r²SCAN gives SrLiCu2 (No. 166) a density of 4.338 g/cc, an average nearest-neighbor distance ⟨dNN⟩ of 2.639 angstrom, a length of lattice vector a of 4.293 angstrom, a c lattice constant of 15.95 angstrom and an average of the 6 shortest interatomic distances from the Li site of 2.507 angstrom.

BEEF-vdW gives CdPbTeO6 (No. 149) a C13 of 47.90 GPa, a C33 of 99.80 GPa, a C44 of 23.43 GPa, a ν_VRH of 0.331, a longitudinal sound velocity vl (polycrystalline) of 4.405 km s⁻¹ and a transverse sound velocity vt of the polycrystalline aggregate of 2.214 km s⁻¹.

LDA gives indium disilicate (No. 12) an atomic volume of 11.7 Å^3/atom. When In2Si2O7 (C2/m) is measured, the volume is 11.89 Å³/atom (300 K, diffraction).

MS-PBEl gives Ba2CdWO6 (I4/m) (remark: doubtful) an electron effective mass m* of 1.98 m_0.

r²SCAN predicts that ordered Sc0.25In0.25Ga0.5N (No. 10) (under uniaxial strain of +3% in the [001] direction) has a strain energy per atom of 8.302 meV/atom and a σ_uniaxial (tensile > 0) of 8.112 GPa.

vdW-DF-C09 predicts that MgCaO2 (Pmmn) (on the lattice of MgCdO2) has a calculated minimum direct energy gap of 4.307 eV.

HSE06+D3 predicts that Bi2OS2 (No. 129) has a lowest optical-branch frequency at the BZ center (negative for an imaginary mode) of 15.58 1/cm.

HSE predicts that TiNbTa4 (No. 216) has a formation enthalpy of 0.23 eV/atom.

HISS gives SrCu4P2 (R-3m) an atomic volume of 15.9 Å^3/atom.

HISS predicts that bromine (No. 69) (P = 2 GPa) has a calculated minimum direct energy gap of 0.812 eV.

GGA-PBEsol predicts that MgPb2As2 (No. 12) has an atomic volume of 25.8 Å^3/atom.

SevenNet-0+D3(BJ) (machine-learned potential) predicts that InAlO3 (R3m) has a Hill-averaged shear modulus GH of 78.19 GPa, an isotropic Young's modulus in the Voigt–Reuss–Hill (VRH) scheme of 205.9 GPa, a C11 of 280.9 GPa, a C12 of 153.4 GPa, a C13 of 129.6 GPa and a C33 of 298.5 GPa.

HSE gives BeGaAlTe4 (No. 82) ((001) in-plane biaxial strain of -0.8%) a calculated minimum direct energy gap of 2.374 eV, a strain energy per atom of 0.798 meV/atom and a ⟨σ∥⟩ (tension positive) of -0.564 GPa.

PET-OMAD-S (machine-learned potential) predicts that BeMg3S2Se2 (R3m) has a Hill-averaged shear modulus GH of 18.87 GPa, an isotropic Young's modulus in the Voigt–Reuss–Hill (VRH) scheme of 50.91 GPa, a C11 of 85.00 GPa, a C12 of 40.54 GPa, a C13 of 36.52 GPa and a C33 of 110.2 GPa.

LDA gives BaSrAuP (No. 216) a formation enthalpy of -0.91 eV/atom.

HISS+SOC predicts that Pb3Zn2Te5 (No. 160) has a calculated minimum direct energy gap of 0.953 eV.

HSE gives Ag3C3N3TeS2 (No. 8) a calculated bandgap energy of 3.17 eV.

LDA gives aluminium chloride (No. 148) (P = 1.5 GPa) an atomic volume of 19.7 Å^3/atom. In experiments on AlCl3 (C2/m) at ambient pressure, the volume is 22.09 Å³/atom (diffraction).

r²SCAN predicts that MgTaN2 (No. 141) has a density of states N(E) averaged over approximately EF ± 0.2 eV of 0.203 states/eV per atom.

r²SCAN predicts that Au3AsTe4 (No. 121) ((001) in-plane biaxial strain of +1.5%) (remark: without LO-TO splitting) has a highest-frequency Γ mode without LO–TO splitting of 168 1/cm.

optB86b-vdW gives Li6TePo2 (No. 71) a calculated bandgap energy of 2.25 eV.

r²SCAN gives Nb2NiAl8 (No. 123) a formation enthalpy of -0.37 eV/atom.

DD-r2SCANH gives ordered PbSnSeS0.5Te0.5 (No. 8) ((001) in-plane biaxial strain of +3%) a calculated bandgap energy of 0.58 eV.

GGA-PBEsol predicts that CaCuF6 (No. 148) ((0001) in-plane biaxial strain of +1.6%) has a lowest optical-branch frequency at the BZ center (negative for an imaginary mode) of 99.23 1/cm.

r2SCAN+D3(BJ) gives tellurium disulfide (No. 164) ((0001) in-plane biaxial strain of -1.5%) a calculated minimum direct energy gap of 0.658 eV.

r²SCAN gives CsPbInCl6 (No. 149) a length of lattice vector a of 7.170 angstrom, a c lattice constant of 7.535 angstrom, a density of 3.304 g/cc and an average nearest-neighbor distance ⟨dNN⟩ of 2.687 angstrom.

GGA-PBEsol predicts that Sc2NaCuO4 (No. 166) (2/2 SL) has a formation enthalpy of -2.56 eV/atom.

r²SCAN predicts that AuBiOS (No. 67) has a density of states N(E) averaged over approximately EF ± 0.2 eV of 0.029 states/eV per atom.

HISS predicts that ScMgAl (Imma) has an elastic Debye temperature θD of 527.1 K.

LDA gives L12 Ni3Fe (under uniaxial strain of -3% in the [110] direction) a magnetization M of 1.13 μB per atom. When unstrained Fe0.25Ni0.75 (Pm-3m) is measured, the saturation moment per atom is 1.22 μB (single crystal, 300 K, atomically ordered, volume magnetization).

GGA-PBEsol gives Rb2LiIrCl6 (No. 87) a formation enthalpy of -1.41 eV/atom.

r²SCAN predicts that ordered Ac2NOBr0.5Cl0.5 (No. 8) has an electron effective mass m* of 0.34 m_0.